DFT results

Calculations on VN [P63/mmc] with r2SCAN yield a mean atomic volume of 8.5 Å³/atom. In the lab, VN (Fm-3m) shows a volume of 8.82 Å³/atom (293 K, diffraction).
Calculations on Sc5AlN6 [C2/m] (+2.25% uniaxial strain along [100]) with PBEsol yield a mean atomic volume of 10.9 Å³/atom.
Calculations on ZrSiO4 [P2] with MACE-MPA-0 (machine-learned potential) yield a mean atomic volume of 17.2 Å³/atom. Experiment gives ZrSiO4 (I41/amd) a volume of 10.94 Å³/atom (diffraction).
Calculations on PtPd2Ni3Si3 [Pm] (-2% biaxial strain in the (001) plane) with MACE-MPA-0 (machine-learned potential) yield a mean atomic volume of 12.9 Å³/atom.
With PET-OMat-S (machine-learned potential), we obtain for NaSb [P4/mmm] (+2% biaxial strain in the (001) plane) a mean atomic volume of 27.1 Å³/atom. Experiment gives unstrained NaSb (P21/c) a volume of 29.80 Å³/atom (diffraction).
With PBEsol, we obtain for ZrTi2MoN4 [R3m] (+1.2% biaxial strain in the (10-10) plane) a mean atomic volume of 10.2 Å³/atom.
With PBEsol, we obtain for ScPb2BiO6 [Amm2] a mean atomic volume of 14.6 Å³/atom.
Calculations on Na4Li2NiO4 [P21/m] with PBE+U yield a mean atomic volume of 12.1 Å³/atom.